{"compound": "HfPtSe2Te2", "space_group": "C2/m", "method": "rev-vdW-DF2", "density [g/cm³]": 8.530, "mean distance to the nearest neighbour [Å]": 2.653, "lattice constant a [Å]": 13.52, "lattice constant b [Å]": 3.876, "lattice constant c [Å]": 6.425, "β of the conventional cell [°]": 114.5}
{"compound": "AgBiSn", "space_group": "P-43m", "method": "r2SCAN", "density of states within about 0.4 eV of the Fermi level [states/eV per atom]": 0.497}
{"compound": "C4TaTi3", "space_group": "Pm-3m", "system": "in the unit cell of Hf3TaC4", "method": "PBEsol", "bulk modulus [GPa]": 147}
{"compound": "BLaPd3", "space_group": "Pm-3m", "method": "HISS", "remark": "doubtful: the cell is unstable against strain in DFT", "elastic constant C11 [GPa]": 156.6, "elastic constant C12 [GPa]": 125.7, "elastic constant C44 [GPa]": -57.68}
{"compound": "CePtSi", "space_group": "I41md", "method": "OFR2", "reflectance at 589 nm [%]": 55.89, "refractive index at 589 nm": 2.380, "extinction coefficient at 589 nm": 3.187, "refractive index at 193 nm": 1.503, "extinction coefficient at 193 nm": 1.872}
{"compound": "AuFeGa2Rh4", "space_group": "P4/mmm", "system": "-1.5% (001) biaxial strain", "method": "LDA", "magnetic moment [μB/atom]": 0.47}
{"compound": "SrPt4Sn", "space_group": "F-43m", "method": "PBEsol", "Poisson's ratio (Hill average)": 0.426, "longitudinal speed of sound in a polycrystal [km/s]": 3.604}
{"compound": "Mg2O5Te", "space_group": "C2/c", "method": "r2SCAN", "formation energy [eV/atom]": -2.19}
{"compound": "HfPtCuIn", "space_group": "P4222", "method": "mBEEF", "remark": "doubtful: it includes the strain energy of another functional's geometry", "energy relative to the F-43m order [meV/atom]": 131.5}
{"compound": "Ge4NbTa2Ti3", "space_group": "Amm2", "system": "-1% (001) biaxial strain", "method": "PBEsol", "density of states within about 0.2 eV of the Fermi level [states/eV per atom]": 0.344, "energy relative to the unstrained cell [meV/atom]": 3.495, "mean in-plane stress, positive in tension [GPa]": -3.308}
{"compound": "AgNi2Sc4Zn", "space_group": "R-3m", "method": "SevenNet-0 (machine-learned potential)", "bulk modulus [GPa]": 79}
{"compound": "CdHgZn2Te2Se2", "space_group": "P1", "method": "DD-RSH-CAM", "calculated smallest direct gap [eV]": 1.497}
{"compound": "Au2Sc3Si4", "space_group": "C2/m", "method": "r2SCAN", "density of states within about 0.2 eV of the Fermi level [states/eV per atom]": 0.393}
{"compound": "Se5Ti", "space_group": "Cmcm", "system": "under an applied pressure of 1 GPa", "method": "HSE06+D3(BJ)", "calculated band gap [eV]": 0.00}
{"compound": "Ge2SSn2Te3", "space_group": "Pmmm", "method": "r2SCAN", "formation energy [eV/atom]": -0.11}
{"compound": "BiNbO6Sr2", "space_group": "C2/m", "method": "SevenNet-0 (machine-learned potential)", "volume [Å³/atom]": 15.2}
{"compound": "AlMg2NaTe4", "space_group": "I-42m", "method": "PBEsol", "hole mass (harmonic mean over directions) [m_e]": 0.434, "shear modulus (Hill average) [GPa]": 8.70, "Young's modulus (Hill average) [GPa]": 23.87, "elastic constant C11 [GPa]": 47.00, "elastic constant C12 [GPa]": 27.62}
{"compound": "AgCuO2", "space_group": "P21/c", "system": "+1.8% shear strain between [100] and [010]", "method": "MACE-MPA-0 (machine-learned potential)", "energy relative to the unstrained cell [meV/atom]": 0.438, "shear stress [GPa]": 0.627}
{"compound": "BaO6SrTaY", "space_group": "I-4", "method": "PBEsol", "remark": "doubtful", "electron effective mass [m_e]": 0.87}
{"compound": "MnCo2Al", "space_group": "Fm-3m", "method": "r2SCAN", "volume [Å³/atom]": 11.3}
{"compound": "Mg3PN3", "space_group": "P63/mmc", "system": "at 6 GPa", "method": "r2SCAN-L", "calculated band gap [eV]": 0.00}
{"compound": "LuN2V", "space_group": "P63/mmc", "system": "in the unit cell of LuNbN2", "method": "PBEsol", "shear modulus (Hill average) [GPa]": 126.8, "Young's modulus (Hill average) [GPa]": 302.1, "elastic constant C11 [GPa]": 329.6, "elastic constant C12 [GPa]": 91.78, "elastic constant C13 [GPa]": 49.06, "elastic constant C33 [GPa]": 435.6}
{"compound": "AlSbO4 (aluminum antimonate)", "space_group": "Cmcm", "method": "SevenNet-l3i5 (machine-learned potential)", "formation energy [eV/atom]": -1.84}
{"compound": "PdTe (palladium monotelluride)", "space_group": "Fm-3m", "method": "r2SCAN-L", "volume [Å³/atom]": 21.9, "measured": "PdTe (P63/mmc): volume 21.17 Å³/atom (diffraction)"}
{"compound": "In5K7O16Sb4", "space_group": "P2", "method": "r2SCAN", "remark": "doubtful", "hole mass (harmonic mean over directions) [m_e]": 1.806}
{"compound": "InRhRuTi", "space_group": "F-43m", "method": "LDA (VWN)", "density of states within about 0.2 eV of the Fermi level [states/eV per atom]": 0.159, "mean Fermi velocity [10⁵ m/s]": 3.354}
{"compound": "Mg4RbSb3", "space_group": "P4/mmm", "system": "+1% uniaxial deformation along [001], cell otherwise fixed", "method": "PBE0", "energy relative to the unstrained cell [meV/atom]": 0.350, "uniaxial stress, positive in tension [GPa]": 0.314}
{"compound": "2H-TaSe2", "space_group": "P63/mmc", "system": "+1.2% uniaxial strain along [1-100]", "method": "r2SCAN", "calculated band gap [eV]": 0.00, "measured": "unstrained TaSe2 (P63/mmc): band gap 0 eV (a metal, no gap)"}
{"compound": "ordered Sn0.5Si0.5As", "space_group": "I-42d", "method": "vdW-DF-cx", "lowest optical phonon at the zone centre (negative if imaginary) [cm⁻¹]": 41.42}
{"compound": "Cd5Hg2S6Se", "space_group": "R3m", "method": "r2SCAN", "hole mass (harmonic mean over directions) [m_e]": 0.249}
{"compound": "Cr2BiTe6", "space_group": "P-31m", "system": "spins ferromagnetic", "method": "HLE17", "calculated band gap [eV]": 0.00}
{"compound": "Sc2FeAl4Si2", "space_group": "I4/mmm", "method": "SevenNet-l3i5 (machine-learned potential)", "lowest optical phonon at the zone centre (negative if imaginary) [cm⁻¹]": 96.26}